DFT results

We ran SevenNet-0 (machine-learned potential) on Ti₃Pb₂S₂ (titanium lead sulfide) (R-3m) and found that its shear modulus (Hill average) is 28.37 GPa, its Young's modulus (Hill average) is 74.92 GPa, its elastic constant C11 is 101.1 GPa, its elastic constant C12 is 53.50 GPa, its elastic constant C13 is 43.25 GPa and its elastic constant C33 is 148.3 GPa.

We ran MACE-MPA-0+D3(BJ) (machine-learned potential) on Ag2MgGeS4 (Ama2) and found that its shear modulus (Hill average) is 12.79 GPa, its Young's modulus (Hill average) is 35.79 GPa, its highest zone-centre vibration of the computed cell is 394.0 cm⁻¹ and its energy relative to the I-4 order is 12.04 meV/atom.

We ran MACE-MPA-0+D3(BJ) (machine-learned potential) on Y3AlO6 (Cm) and found that its shear modulus (Hill average) is 39.47 GPa, its Young's modulus (Hill average) is 100.7 GPa, its Poisson's ratio (Hill average) is 0.276, its longitudinal speed of sound in a polycrystal is 5.319 km/s, its transverse speed of sound in a polycrystal is 2.959 km/s and its elastic Debye temperature is 403.7 K.

We ran GFN1-xTB (tight binding) on Al₃P₂As (Imm2) (in the unit cell of Ga₃P₂As) and found that its shear modulus (Hill average) is 32.36 GPa, its Young's modulus (Hill average) is 79.60 GPa, its Poisson's ratio (Hill average) is 0.230, its longitudinal speed of sound in a polycrystal is 5.923 km/s, its transverse speed of sound in a polycrystal is 3.507 km/s and its elastic Debye temperature is 407.2 K.

We ran PBEsol on CuAlC₂O₆ (R-3) and found that its shear modulus (Hill average) is 24.81 GPa, its Young's modulus (Hill average) is 69.21 GPa, its elastic constant C11 is 262.0 GPa, its elastic constant C12 is 89.79 GPa and its elastic constant C13 is 59.85 GPa.

When ilmenite-type magnesium metastannate is calculated with r2SCAN+D3(BJ), the shear modulus (Hill average) is 86.80 GPa, the Young's modulus (Hill average) is 221.4 GPa, the elastic constant C11 is 313.7 GPa, the elastic constant C12 is 132.4 GPa and the elastic constant C13 is 88.46 GPa.

We ran PBEsol on ordered HgS₀.₅Te₀.₅ (P3m1) (remark: doubtful) and found that its shear modulus (Hill average) is 12.87 GPa, its Young's modulus (Hill average) is 35.40 GPa, its elastic constant C11 is 64.68 GPa, its elastic constant C12 is 40.08 GPa, its elastic constant C13 is 34.19 GPa and its elastic constant C33 is 82.34 GPa.

We ran PET-OMAD-S+D3(BJ) (machine-learned potential) on Ca₃P₄ (calcium phosphide) (Fdd2) and found that its shear modulus (Hill average) is 33.17 GPa, its Young's modulus (Hill average) is 84.04 GPa, its Poisson's ratio (Hill average) is 0.267, its longitudinal speed of sound in a polycrystal is 6.073 km/s, its transverse speed of sound in a polycrystal is 3.425 km/s and its elastic Debye temperature is 414.6 K.

When B1 lead selenide is calculated with PBE, the shear modulus (Hill average) is 27.36 GPa, the Young's modulus (Hill average) is 68.72 GPa, the elastic constant C11 is 116.0 GPa, the elastic constant C12 is 12.39 GPa and the elastic constant C44 is 17.32 GPa. In the lab, PbSe (Fm-3m) shows a shear modulus of 25.4 GPa, a Young's modulus of 65.2 GPa (rock salt, ultrasonic sound velocity), a C11 of 123.7 GPa (rock salt, 298 K), a C12 of 19.3 GPa (300 K) and a C44 of 16.42 GPa (rock salt, 195.8 K).

We ran CHGNet 0.3.0 (machine-learned potential) on barium orthotitanate (Ba₂TiO₄) (I4/mmm) and found that its shear modulus (Hill average) is 43.38 GPa, its Young's modulus (Hill average) is 111.8 GPa, its elastic constant C11 is 162.4 GPa, its elastic constant C12 is 55.88 GPa, its elastic constant C13 is 59.54 GPa and its elastic constant C33 is 123.0 GPa.

When LiAsSe2 (P4/mmm) is calculated with PBEsol, the shear modulus (Hill average) is 35.18 GPa, the Young's modulus (Hill average) is 89.77 GPa, the Poisson's ratio (Hill average) is 0.276, the longitudinal speed of sound in a polycrystal is 4.682 km/s, the transverse speed of sound in a polycrystal is 2.605 km/s and the elastic Debye temperature is 322.5 K.

We ran RPBE on marcasite-type ruthenium diarsenide and found that its shear modulus (Hill average) is 97.79 GPa, its Young's modulus (Hill average) is 235.3 GPa, its Poisson's ratio (Hill average) is 0.203, its longitudinal speed of sound in a polycrystal is 5.826 km/s and its transverse speed of sound in a polycrystal is 3.556 km/s.

When austenite (iron) is calculated with PET-OMat-S (machine-learned potential) (remark: not the ground state), the shear modulus (Hill average) is 99.41 GPa, the Young's modulus (Hill average) is 227.2 GPa, the elastic constant C11 is 165.6 GPa, the elastic constant C12 is 76.26 GPa and the elastic constant C44 is 168.4 GPa. Experimentally, Fe (Fm-3m) has a Young's modulus of 120 GPa (austenite (fcc), 1185 K, dynamic technique), a C11 of 154 GPa (γ (fcc), single crystal, 1428 K, adiabatic, approximate), a C12 of 122 GPa (fcc, 1428 K) and a C44 of 77 GPa (fcc, 1428 K). Experimentally, Fe (α, Im-3m) has a shear modulus of 80 GPa (298 K).

When vanadium diboride (VB₂) (P6₃/mmc) is calculated with MACE-MPA-0 (machine-learned potential), the shear modulus (Hill average) is 195.4 GPa, the Young's modulus (Hill average) is 485.1 GPa, the elastic constant C11 is 555.2 GPa, the elastic constant C12 is 177.1 GPa, the elastic constant C13 is 184.7 GPa and the elastic constant C33 is 615.9 GPa. As measured, VB2 (P6/mmm) has a Young's modulus of 510 GPa.

When B₂AlAsSb₂ (P3m1) is calculated with MACE-MPA-0 (machine-learned potential), the shear modulus (Hill average) is 40.58 GPa, the Young's modulus (Hill average) is 106.2 GPa, the elastic constant C11 is 162.6 GPa, the elastic constant C12 is 71.78 GPa, the elastic constant C13 is 53.09 GPa and the elastic constant C33 is 151.1 GPa.

We ran PET-OMat-S (machine-learned potential) on Ga3PAsSb (Imm2) and found that its shear modulus (Hill average) is 35.12 GPa, its Young's modulus (Hill average) is 87.40 GPa, its Poisson's ratio (Hill average) is 0.244, its Vickers hardness (empirical estimate) is 5.303 GPa, its longitudinal speed of sound in a polycrystal is 4.611 km/s and its transverse speed of sound in a polycrystal is 2.682 km/s.